We ran PBE on Au2YZr [Fm-3m, No. 225] and found that its volume is 21.7 Å³/atom.
We ran r2SCAN+rVV10 on InNbS2 [P-6m2, No. 187] and found that its volume is 19.7 Å³/atom.
We ran PBEsol+U+V (U and V by linear response) on FeH2MnO4 [Fdd2, No. 43] (element: Fe) and found that its DFT+U+V bandgap E_g (PBEsol functional) is 2.10 eV.
Measurements on SeSiZr (P4/nmm) find a density of 5.98 g/cm³ (tetragonal, X-ray density). We ran r2SCAN on SeSiZr [P4/nmm, No. 129] and found that its density is 5.80 g/cm³, its energy relative to competing phases is -87 meV/atom, its cohesive energy is 5.50 eV atom⁻¹ and its electronic density of states at the Fermi level N(E_F) is 0.08 per eV per atom.
We ran DD-r2SCANH with spin-orbit coupling on K2O3Pb [Cmc21, No. 36] and found that its calculated electronic band gap is 3.97 eV.
When LiScSe2 [P42/mmc, No. 131] is calculated with r2SCAN+D4, the volume is 20.4 Å³/atom.
We ran PBE on CNOTl [Ima2, No. 46] and found that its density is 5.26 g/cm³, its energy relative to competing phases is 97 meV/atom and its cohesive energy is 5.05 eV atom⁻¹.
When Al2As4Ca3 [C2/c, No. 15] is calculated with HSE06, the calculated min. direct gap is 1.73 eV.
When Ag3Cl6Fe [R3, No. 146] is calculated with r2SCAN+rVV10, the density is 4.49 g/cm³ and the cohesive energy is 3.09 eV atom⁻¹.
We ran PBE+D3 on AsScSe2Ti [R3m, No. 160] and found that its magnetic moment per atom is 0.00 Bohr magnetons per atom.
When FeNiO5P [Pnma, No. 62] is calculated with r2SCAN+U, the E_f is -2.00 eV atom⁻¹.
Experiment gives Rb2S7Sb4 (P21/c) a volume of 28.39 Å³/atom (diffraction). We ran r2SCAN+rVV10 on Rb2S7Sb4 [P21/c, No. 14] and found that its volume is 28.1 Å³/atom.
When Al2Rh [P4/mmm, No. 123] is calculated with r2SCAN, the magnetic moment per atom is 0.00 Bohr magnetons per atom.
When NaRuO3 [R-3] is calculated with r2SCAN, the largest site-resolved magnetic moment is 1.40 μ_B, the saturation magnetization is 0.00 T and the E(lowest non-FM order) − E(FM) is -207 meV per magnetic atom.
When chromatite (CaCrO4) is calculated with r2SCAN, the magnetic moment per atom is 0.00 Bohr magnetons per atom.
We ran r2SCAN on Fe2GdSi2 [I4/mmm, No. 139] and found that its volume is 15.8 Å³/atom.
We ran r2SCAN on CoGeZn [Cmce, No. 64] and found that its K_0 is 104 GPa.
We ran r2SCAN on CuFe3Na2O8 [C2/m, No. 12] and found that its volume is 11.7 Å³/atom.
We ran r2SCAN on B3Ir2Rh [P63/mmc, No. 194] and found that its E_f is -0.30 eV atom⁻¹.
When Na2MnN2 [Ibam] is calculated with r2SCAN, the volume is 13.0 Å³/atom.
We ran r2SCAN on Be3NP [I212121, No. 24] and found that its density is 2.51 g/cm³ and its cohesive energy is 4.47 eV atom⁻¹.
When BrMn [R-3m, No. 166] (transition: Néel) is calculated with PBE force theorem, mean field, the Néel point from molecular-field theory with force-theorem exchange constants is 702 K.
When I5MnW [Cmme, No. 67] is calculated with r2SCAN+U+rVV10, the volume is 40.0 Å³/atom.
We ran r2SCAN+rVV10 on Al2S4Zn [I-4, No. 82] and found that its magnetic moment per atom is 0.00 Bohr magnetons per atom.
When Co4FeGa2W [I41/amd, No. 141] is calculated with r2SCAN, the E_f is -0.15 eV atom⁻¹.
We ran r2SCAN on HgO2Sr [C2/c, No. 15] and found that its E_f is -1.83 eV atom⁻¹.
Measurements on KAlMo2O8 (P-3m1) find a density of 3.4 g/cm³ (X-ray density). When KAlMo2O8 [P-3m1] is calculated with r2SCAN, the density is 3.42 g/cm³, the energy relative to competing phases is -15 meV/atom and the cohesive energy is 5.64 eV atom⁻¹.
When Ti2Re3Cu2 [I4/mmm] is calculated with r2SCAN, the density is 13.17 g/cm³, the cohesive energy is 5.87 eV atom⁻¹ and the electronic density of states at the Fermi level N(E_F) is 0.60 per eV per atom.
When Br2RhTeTl [C2/m, No. 12] is calculated with r2SCAN+rVV10, the magnetic moment per atom is 0.00 Bohr magnetons per atom.
We ran r2SCAN on CdF6Pd2 [I41/amd, No. 141] and found that its density is 5.15 g/cm³ and its cohesive energy is 3.31 eV atom⁻¹.
When AsKO6Te [P312, No. 149] is calculated with r2SCAN+rVV10, the elastic shear modulus is 37 GPa and the elastic modulus is 94 GPa.
When C2CaCuO6 [P-1, No. 2] is calculated with r2SCAN, the density is 3.43 g/cm³, the energy relative to competing phases is 2 meV/atom and the cohesive energy is 5.62 eV atom⁻¹.